{"compound": "MgCd2ZnTe3Se", "space_group": "P1, no. 1", "method": "DFT (PBEsol)", "polycrystalline longitudinal sound velocity [km s⁻¹]": 3.521, "transverse wave speed cT in a polycrystalline solid [km s⁻¹]": 1.729, "Debye characteristic temperature from elastic data [K]": 184.8}
{"compound": "cubic BAs", "space_group": "F-43m", "method": "r²SCAN+D3(BJ)", "polycrystalline longitudinal sound velocity [km s⁻¹]": 7.942, "transverse wave speed cT in a polycrystalline solid [km s⁻¹]": 5.151, "Debye characteristic temperature from elastic data [K]": 705.8, "observed": "Debye temperature 668 K (single crystal, calorimetric, low-temperature heat capacity)"}
{"compound": "cubic BaSnO3", "method": "DFT (PBEsol)", "polycrystalline longitudinal sound velocity [km s⁻¹]": 6.260, "transverse wave speed cT in a polycrystalline solid [km s⁻¹]": 3.686, "Debye characteristic temperature from elastic data [K]": 502.9, "observed": "longitudinal speed of sound 6373 m/s (cubic, ceramic, about 95% dense, ultrasonic pulse-echo), transverse speed of sound 3814 m/s, or 3.814 km/s (cubic, ceramic, about 95% dense, ultrasonic pulse-echo), Debye temperature 497 K (cubic, single crystal, calorimetric, undoped, flux-grown, specific heat)"}
{"compound": "zinc-blende InSb", "space_group": "F-43m", "method": "DFT (PBEsol)", "remark": "doubtful: the k-mesh, or the interpolation on it, may be too coarse", "polycrystalline longitudinal sound velocity [km s⁻¹]": 3.257, "transverse wave speed cT in a polycrystalline solid [km s⁻¹]": 1.521, "Debye characteristic temperature from elastic data [K]": 156.3, "observed": "longitudinal speed of sound 3.59 km/s (293 K), transverse speed of sound 1.91 km/s (293 K), Debye temperature 206 K (zinc blende, average value)"}
{"compound": "In4GaAlAs5P", "space_group": "Cm", "method": "PET-OMAD-S (machine-learned potential)", "polycrystalline longitudinal sound velocity [km s⁻¹]": 4.370, "transverse wave speed cT in a polycrystalline solid [km s⁻¹]": 2.372, "Debye characteristic temperature from elastic data [K]": 266.4}
{"compound": "Ge7Sn2Si", "space_group": "Imm2, no. 44", "method": "PET-OMat-S (machine-learned potential)", "polycrystalline longitudinal sound velocity [km s⁻¹]": 4.465, "transverse wave speed cT in a polycrystalline solid [km s⁻¹]": 2.666, "Debye characteristic temperature from elastic data [K]": 297.0}
{"compound": "zinc-blende CdS", "space_group": "F-43m", "method": "DFT (PBEsol)", "polycrystalline longitudinal sound velocity [km s⁻¹]": 4.196, "transverse wave speed cT in a polycrystalline solid [km s⁻¹]": 1.897, "Debye characteristic temperature from elastic data [K]": 218.3, "observed": "CdS (P63mc): longitudinal speed of sound 4.5 km/s (300 K), Debye temperature 215 K (from elastic constants, low-temperature limit, T = 0); CdS (hexagonal, point group 6mm, P63mc): transverse speed of sound 1800 m/s (single crystal, shear mode)"}
{"compound": "awaruite (FeNi3)", "method": "DFT (PBEsol)", "polycrystalline longitudinal sound velocity [km s⁻¹]": 6.390, "transverse wave speed cT in a polycrystalline solid [km s⁻¹]": 3.478, "Debye characteristic temperature from elastic data [K]": 525.5, "observed": "FeNi3 (phase not stated): Debye temperature 400 K (calorimetric, approximate value, specific heat)"}